Calculated properties

According to GGA-PBE, a two-dimensional structure of 3R-TaS2 (space group R3m) (1-layer) has a work function of 5.97 eV. Experiment gives TaS2 (P63/mmc) a work function of 5.6 eV.
At the GGA-PBE level, a (110) slab of TaWO4 (tantalum tungsten oxide) (space group I41md) (t_film = 9.8 Å) shows a work function of 4.88 eV.
At the GGA-PBE level, a (10-10) slab of MoP (molybdenum phosphide) (space group P63/mmc) (t_film = 8.3 Å) shows a work function of 4.75 eV.
According to r²SCAN+SOC, a (100) slab of ThRh2Si2 (thorium rhodium silicide) (space group I4/mmm) (t_film = 8.1 Å) has a work function of 4.11 eV.
According to DFT-LDA, intermetallic PdAuSn2(11-20) (space group P-3m1) (t_film = 4.2 Å) has a work function of 4.63 eV.
At the SCAN level, W3Ge2Si4(010) (space group C2/m) (t_film = 9.1 Å) shows a work function of 4.42 eV.
According to r²SCAN, fluorite-type CoSi2(111) (space group Fm-3m) (t_film = 15.5 Å) has a work function of 5.25 eV. As measured, CoSi2 (Fm-3m) has a work function of 4.62 eV (polycrystal).
According to GGA-PBEsol, an In_Sn center in a sheet of SnO (tin oxide) (5.56% In doping) has a work function of 4.76 eV.
At the GGA-PBE level, the (100) surface of Sc4InN5 (space group C2/m) (9.2 Å film) shows a work function of 3.47 eV.
According to GGA-PBE, Co2GeSi(100) (space group P21) (t_film = 13.6 Å) has a work function of 4.50 eV.
According to r²SCAN, a (11-20) thin film of YB2 (yttrium boride) (film thickness ~10 Å) has a work function of 3.02 eV.
At the MS2 level, Ga2PAs(001) (space group C2/m) (t_film = 13.4 Å) shows a work function of 4.42 eV.
At the GGA-PBEsol level, a (110) slab of Hf2ZrTi2N5 (hafnium zirconium titanium nitride) (space group I4/mmm) (t_film = 8.8 Å) shows a work function of 2.32 eV.
At the GGA-PBEsol level, intermetallic NbNi2In(110) (space group P4/mmm) (t_film = 4.4 Å) shows a work function of 4.34 eV.
At the optB88-vdW level, a two-dimensional structure of TiS2 (titanium sulfide) (space group P-3m1) (2-layer-thick film) shows a work function of 5.87 eV.
According to GGA-PBEsol, covellite CuS(0001) (t_film = 5.4 Å) has a work function of 4.61 eV.
At the GGA-PBE level, intermetallic PtPdZn2(110) (space group Cmcm) (t_film = 10.4 Å) shows a work function of 4.73 eV.
At the r²SCAN level, a (0001) thin film of TaSi2 (tantalum silicide) (thickness of about 9 Å, with substitution of the outermost Ta by W) shows a work function of 4.57 eV.
At the optB86b-vdW level, a two-dimensional structure of HfSeTe (space group P3m1) (2-layer-thick film) shows a work function of 4.97 eV.
According to GGA-PBEsol, Pb substituting for Bi in a sheet of BiSbTe3 (1 in 4) has a work function of 5.08 eV.
At the HSE level, Si3GeC2(010) (space group Cc) (t_film = 5.1 Å) shows a work function of 5.30 eV.
According to revPBE, a two-dimensional structure of Zr2Sn2S4TeSe3 (remark: doubtful) has a work function of 5.60 eV.
At the GGA-PBE level, Hf2ZrCN2(010) (space group Imm2) (t_film = 4.6 Å) shows a work function of 2.52 eV.
According to r²SCAN+rVV10, the (110) surface of Mo (space group Im-3m) (17.9 Å film) has a work function of 4.70 eV. Measurements on it find a work function of 4.95 eV ((110) face).